First-principles data

When Cs2ReCl6 (cesium hexachlororhenate(IV)) (Fm-3m) is calculated with MACE-MPA-0 (machine-learned potential), the longitudinal sound velocity v_l (polycrystalline) is 2.092 km/s, the v_t (polycrystal) is 1.197 km/s and the elastic Debye temperature θ_D is 122.8 K.

We ran PET-MAD-S 1.6 (machine-learned potential) on rutile tin(IV) oxide ([100], [001] shear strain component = +1.2%) and found that its E_strain is 0.528 meV per atom and its shear stress is 1.174 GPa.

We ran PBE on TaPF (Cmmm) (remark: doubtful: it includes the strain energy of another functional's geometry) and found that its ΔH_f is -1.02 eV/atom.

When LaSb5O12 (R-3m) ((0001) biaxial strain, ε = +2.4%) is calculated with PW91, the volume is 15.1 Å3/atom. Experimentally, unstrained LaSb5O12 (R-3m) has a volume of 13.96 Å³/atom (293 K, diffraction).

When Al5Sb4Bi (R3m) is calculated with PBE, the density is 4.477 g/cm3, the mean nearest-neighbour distance is 2.705 Å, the lattice parameter along the a axis is 4.436 Å, the c lattice constant is 54.26 Å and the average distance from the Al site to its 4 nearest neighbors is 2.715 Å.

When rhombohedral bismuth iron oxide (R3c) ((0001) biaxial strain, ε = +2.25%) is calculated with r2SCAN, the orientationally averaged effective hole mass (harmonic average) is 1.455 mₑ, the largest on-site spin moment is 3.965 μB and the direction-averaged in-plane stress σ_ip (positive for tension) is 6.631 GPa. As measured, unstrained BiFeO3 (R3c) has an ordered moment of 3.75 μB (for Fe).

When LiMg2Pt (Fm-3m) ((111) biaxial strain, ε = -1%) is calculated with PBE, the volume is 16.3 Å3/atom.

When Al5C3N (P63mc) is calculated with HSE06@PBE, the computed lowest direct bandgap is 2.591 eV.

We ran PBE on ScGaN2 (P3m1) (remark: without LO-TO splitting) and found that its highest phonon wavenumber at q = 0 (without LO–TO splitting) is 601 1/cm.

When Cd2TeS (P4/mmm) is calculated with MACE-MPA-0 (machine-learned potential), the lowest zone-centre optic mode frequency (negative when imaginary) is -74.64 1/cm.

When CaSO4 (anhydrous calcium sulfate) (F-43m) is calculated with r2SCAN, the average electronic part of the relative permittivity is 1.776, the n_avg (long-wavelength limit, mean over directions) is 1.333 and the refractive index difference n_e − n_o is 0.000. Measurements on CaSO4 (CaSO4 III (soluble anhydrite)) find a refractive index of 1.514 (average over directions). Measurements on CaSO4 (anhydrite, Cmcm) find an electronic permittivity of 2.5 (polycrystal, at optical frequencies) and a size of the birefringence of 0.044 (single crystal, average value for the natural mineral).

We ran PW91 on Co2Cu (P-3m1) and found that its magnetic moment is 1.03 μB per atom.